First-principles data

Within PBE, rhombohedral MgCd₃SnSiO₈ (R3m, No. 160) (remark: doubtful: it includes the strain energy of another functional's geometry) is found to have a mixing energy relative to Mg₄SnSiO₈ and Cd₄SnSiO₈ in the F4̄3m structure of 25.98 meV/atom.
orthorhombic In₂GaPSb₂ (Imm2, No. 44) was studied in PBE+D3(BJ), where its V/N equals 29.7 Å3/atom.
Within PBEsol, a Sb_W center in hexagonal tungsten mononitride (WN) (P6₃mc, No. 186) (1 out of 18) is found to have a substitution energy of 1.83 eV.
A sheet of trigonal SnSSe (P3m1, No. 156) (layer count 1) was studied in LDA, where its calculated band gap E_g equals 0.77 eV. Measurements on SnSSe (alloy, P-3m1) find a band gap of 1.59 eV (nanostructure, diffuse reflectance).
B1 cerium monosulfide was studied in MACE-MPA-0 (machine-learned potential), where its E_form equals -2.04 eV atom⁻¹. As measured, it has a formation enthalpy of -459.4 kJ/mol (298 K).
Within PBE, TaNb (Cmme) (remark: without LO-TO splitting) is found to have a maximum zone-center phonon frequency (no LO-TO splitting) of 163 1/cm.
A Mg_Ga⁰ center (next to 4 Ga and 4 K) in rhombohedral K₂Mg₃Ga₃ (R3m, No. 160) (32-atom supercell, elemental reference states) was studied in PBEsol, where its energy of formation equals -0.05 eV.
The (010) surface of MnCoP (Pnma) (3.4 Å film) was studied in PBEsol, where its density of states N(E) averaged over approximately E_F ± 0.2 eV equals 0.856 states/eV per atom, its spin polarization P close to the Fermi level equals -15.50 % and its largest on-site spin moment equals 2.966 μ_B.